How well do first-principles methods describe RbPrTe4 (P4/nbm)?

Volume: expt.: 36.39 Å³/atom (diffraction) | calculated: PBE 38.11 Å³/atom; r2SCAN 37.7 Å³/atom; r2SCAN+rVV10 36.63 Å³/atom; r2SCANh 37.6 Å³/atom